First-principles data

crystal & space group & case & functional & computed band gap [eV] & experimental value \\
\hline
orthorhombic Hf2CuSi4(001) slab & Cmcm, no. 63 & 3.6-Å-thick slab & BEEF-vdW & 0.00 & - \\
Y3NiIn2Ga3 & P-62m & (10-10) surface, 12.3 Å film & PBEsol & 0.00 & - \\
KNi2TeSe & Cmcm & - & LAK & 0.00 & - \\
rhombohedral Hf2ZnC(11-20) slab & R-3m, no. 166 & 4.9-Å-thick slab & HSE06 & 0.00 & - \\
orthorhombic TlMnCl3(010) slab & Pnma, no. 62 & 7.5-Å-thick slab & PBEsol & 1.82 & - \\
tetragonal Y2ZrP3(100) slab & I4/mmm, no. 139 & 3.9-Å-thick slab & HSE06 & 0.00 & - \\
tetragonal CaTi2Ir2(100) slab & I4/mmm, no. 139 & 4.2-Å-thick slab & HSE06 & 0.00 & - \\
orthorhombic NbWMo2 & Immm, no. 71 & - & HISS & 0.00 & - \\
tetragonal BaMnPF(100) slab & P4/nmm, no. 129 & 7.9-Å-thick slab & HSE06 & 0.00 & - \\
tetragonal K5AuI4(100) slab & I4/mmm, no. 139 & 9.8-Å-thick slab & HSEsol & 3.36 & - \\
ScAuSn & P63mc & (10-10) surface, 7.8 Å film & r2SCAN & 0.00 & - \\
monoclinic BaScAuS3(010) slab & P21/m, no. 11 & 5.9-Å-thick slab & r2SCAN & 1.41 & - \\
tetragonal AgCuIn2Se4 & I-42m, no. 121 & - & HSE06 & 0.61 & AgCuIn2Se4 (alloy, I-42d): band gap = 1.14 eV (film, optical absorption) \\
tetragonal TaNbPd(100) slab & P4/nmm, no. 129 & 4.9-Å-thick slab & HSE06 & 0.00 & - \\
tetragonal Ti2TaNbC4 & P4mm, no. 99 & - & r2SCAN & 0.00 & - \\
tetragonal RbNaS(100) slab & P4/nmm, no. 129 & 9.3-Å-thick slab & SCAN & 2.37 & - \\
orthorhombic K2Li2SnTe4(110) slab & Fmm2, no. 42 & 4.3-Å-thick slab & HSE06 & 2.30 & - \\
orthorhombic In2Ga3P4As & Imm2, no. 44 & - & DD-RSH-CAM & 1.65 & - \\
monoclinic Ta6Nb(100) slab & C2/m, no. 12 & 15.4-Å-thick slab & HSE06 & 0.00 & - \\
Al3B3N3SbP2 & P31m & - & PBEsol & 0.52 & - \\
monoclinic CaLa2Ni4Ga2(010) slab & C2/m, no. 12 & 4.1-Å-thick slab & BEEF-vdW & 0.00 & - \\
orthorhombic Al2Se3 & Imm2, no. 44 & - & TASK & 2.91 & Al2Se3 (defect wurtzite, P63mc): band gap = 3.1 eV (300 K) \\
monoclinic Mg2ZrO4(010) slab & C2/m, no. 12 & 6.6-Å-thick slab & HSE06 & 4.54 & - \\
monoclinic Ta5Mo3 & C2/m, no. 12 & - & r2SCAN-L & 0.00 & - \\
orthorhombic Y3AsS2(100) slab & Immm, no. 71 & 3.9-Å-thick slab & r2SCAN+rVV10 & 0.00 & - \\
NbCoAl5 & P4/mmm & - & LDA & 0.00 & - \\
SrAuAg & P-6m2 & (11-20) surface, 11.8 Å film & rMS-RPBEl & 0.00 & - \\
YPd2Au8 & - & (100) film, about 7 Å thick (on the ordered crystal's own axes), with Cu for the outermost Au & HISS & 0.00 & - \\
hexagonal CaSe & P63/mmc, no. 194 & - & HSE06 & 3.42 & CaSe (phase not stated): band gap = 3.85 eV (2 K, indirect, X-Γ) \\
rhombohedral Sr2AgO2Br(11-20) slab & R-3m, no. 166 & 6.0-Å-thick slab & HSE12s & 3.23 & - \\
Ta2MoMn & P4/mmm & - & HSEsol & 0.00 & - \\
monoclinic BaSr4Ca8(100) slab & C2/m, no. 12 & 6.3-Å-thick slab & HSE06 & 0.00 & - \\